Li2BeSiTe4 [P1] by DFT (PBEsol) => calculated band gap 0.5 eV
Ba2VInAl2S8 [P-42m] by HSE06 hybrid DFT => calculated band gap 2.7 eV
XeC2O4F2 [C2/m], at 3 GPa by rVV10 => calculated band gap 2.9 eV
C6H4N2O [P21/c], at 0.5 GPa by rVV10 => calculated band gap 2.3 eV
Zr3NiO [Cmcm], +2.25% biaxial strain in the (010) plane by DFT (PBEsol) => calculated band gap 0.0 eV
Ag4Co3IrTe8 [R-3m] by HSE06 hybrid DFT (remark: doubtful) => calculated band gap 0.3 eV
B2 TiAu [Pm-3m] by AM05 => calculated band gap 0.0 eV
Hg2BiSbO6 [R-3] by HSE06 hybrid DFT => calculated band gap 2.3 eV
Sr2Ta2O7 (strontium pyrotantalate) [Cmc21], +3% biaxial strain in the (001) plane by DFT (PBEsol) => calculated band gap 2.7 eV; vs experimental value: unstrained Sr2Ta2O7 (Cmcm): band gap = 4.6 eV
LiBSe2 [I-42d], -0.5% uniaxial strain along [001] by DD-r2SCANH => calculated band gap 3.3 eV
Ba2As2O7 (barium pyroarsenate) [C2/m] by DFT-LDA => calculated band gap 3.5 eV
PdCu2Al3 [P4/mmm] by HSE06 hybrid DFT => calculated band gap 0.0 eV